Simulation summary

crystal; space group; theory; average volume per atom [Å³/atom]; experimental value
rhombohedral KRbSn₂O₃; No. 166; DFT-PBE; 24; -
rhombohedral ScRu; No. 166; PET-MAD-S 1.6 (machine-learned potential); 16; ScRu (Pm-3m): volume 16.43 Å³/atom (diffraction)
elpasolite K₂NaAlF₆; -; DFT-r2SCAN; 13; volume 13.36 Å³/atom (diffraction)
rock-salt ScN; Fm-3m; DFT-PBE; 11; volume 11.46 Å³/atom (diffraction)
trigonal ordered CdS₀.₅Te₀.₅; No. 156; SevenNet-l3i5 (machine-learned potential); 31; -
rock-salt ZrC; -; DFT-r2SCAN; 13; volume 12.98 Å³/atom (298 K, diffraction)
cubic LaIn₃; No. 221; DFT-PBE; 28; -
monoclinic Ag₄GeCS₆; No. 8; DFT-r2SCAN; 23; -
In5GaSe4S2; Cm; r2SCAN+D3(BJ); 28; -
trigonal TaSi₃C₄; No. 156; GFN1-xTB (tight binding); 12; -
GaN; -; PET-OMat-S (machine-learned potential); 12; volume 11.52 Å³/atom (diffraction)
GaAlP2; Cm; GFN1-xTB (tight binding); 22; -
Ta2WCN2; Amm2; DFT-r2SCAN; 11; -
orthorhombic Ga₃Al₂P₃As₂; No. 44; SevenNet-l3i5 (machine-learned potential); 22; -
orthorhombic RuB₂; No. 59; DFT-PBEsol; 9; volume 8.97 Å³/atom (diffraction)
rhombohedral Hf₄N₃; No. 160; MACE-MPA-0 (machine-learned potential); 13; -
rhombohedral ordered Hf₀.₅Ti₀.₅C; No. 166; DFT-PBEsol; 11; -
In3As2P; Cmc21; BLYP+D3(BJ); 28; -
rhombohedral KYS₂; No. 166; DFT-PBE; 26; volume 25.54 Å³/atom (293 K, diffraction)
SnSiGe2; I-42d; PET-OMAD-S (machine-learned potential); 25; -
rhombohedral PbCdTe₂; No. 166; DFT-PBEsol; 30; -
monoclinic MgBe₃O₄; No. 8; MACE-MPA-0 (machine-learned potential); 8; -
HgZn7S8; Pm; SevenNet-l3i5 (machine-learned potential); 21; -
η-AuSn₄; No. 68; DFT-PBEsol; 25; AuSn4 (Aea2): volume 24.84 Å³/atom (diffraction)